DFT results

At the PBEsol level, BeZn3Te4 (space group P-4m2) shows an E_f of -0.37 eV/atom.
According to PBEsol+DMFT, Hf3VNi4 (space group P4/mmm, no. 123) has a highest long-lived on-site d-electron moment in the paramagnetic (PM) phase of 1.423 Bohr magnetons, a largest equal-time local magnetic moment of any d shell of 2.330 Bohr magnetons and a quasiparticle mass enhancement factor m*/mb of 1.828.
According to rev-vdW-DF2, 4H(b)-TaSe2 (-1.6% uniaxial strain along [11-20]) has a volume per atom of 21.5 Å³/atom. Experiment gives unstrained TaSe2 (P63/mmc) a volume of 21.67 Å³/atom (diffraction).
At the r2SCAN+SOC level, Pt4Zn3Al (space group I4/mmm, no. 139) shows an electronic density of states near the Fermi level (within about 0.2 eV) of 0.202 states/eV per atom.
At the MACE-MPA-0 (machine-learned potential) level, ordered Cd0.125Zn0.875 (space group Fm-3m, no. 225) shows a volume per atom of 16.0 Å³/atom.
At the r2SCAN+D3(BJ) level, Ga2Al4As5P (space group P3m1, no. 156) shows a calculated lowest direct band-gap energy E_dir of 1.542 eV.
According to PBEsol, Cu4RuAl5 (space group P4/mmm) (remark: without LO-TO splitting) has a highest Γ-point phonon frequency of 408 1/cm.
At the r²SCAN level, AsTaO4 (space group P-4m2, no. 115) shows a volume per atom of 11.1 Å³/atom.